First-principles data

According to r²SCAN, Ru4ZnSi3 [Im-3m, cubic] has a calculated band gap of 0.00 eV.
According to r²SCAN, NaBiTeSe [R3m, rhombohedral] has a calculated band gap of 1.51 eV.
According to HSE06, YAgTe2 [R3m, rhombohedral] has a calculated band gap of 1.34 eV.
At the HSE06 level, MgNi3O6 [Cmmm, orthorhombic] shows a calculated band gap of 1.10 eV.
According to HSE06, BaBi3 [C2/m] has a calculated band gap of 0.00 eV.
At the DD-r2SCANH level, Si3F10 [P1] shows a calculated band gap of 6.14 eV.
According to HSE06, Gd2Ta2O5N2 [I4122, tetragonal] has a calculated band gap of 3.93 eV.
At the r2SCAN+rVV10 level, Sm3Ni6Sb5 [P21/m, monoclinic] (remark: 4f levels left out) shows a calculated band gap of 0.00 eV.
According to HSE06, V2CrMnSi [R3m, rhombohedral] has a calculated band gap of 0.54 eV.
At the HSE06 level, ZnTiN2 [I-42d] shows a calculated band gap of 2.74 eV.
At the HSE06 level, LaAgRu4O12 [C2/m, monoclinic] shows a calculated band gap of 1.63 eV.
At the HSE06 level, CsIn3Te4 [C2/c] shows a calculated band gap of 1.63 eV.
According to DD-r2SCANH with spin-orbit coupling, GaAl3N4 [P-43m] has a calculated band gap of 5.52 eV. Experimentally, GaAl3N4 (alloy, P63mc) has a band gap of 5.2 eV (film, doped, 295 K, photoluminescence).
According to HSE06, MgW6O12 [R-3, rhombohedral] has a calculated band gap of 2.17 eV.
At the r²SCAN level, LiBO2 [P21/c] shows a calculated band gap of 6.26 eV. In experiments on LiBO2 (P21/c), the optical gap is 7.56 eV (vacuum-UV transmission cutoff).
At the HSE06 level, HgReO4 [P-1, triclinic] shows a calculated band gap of 3.31 eV.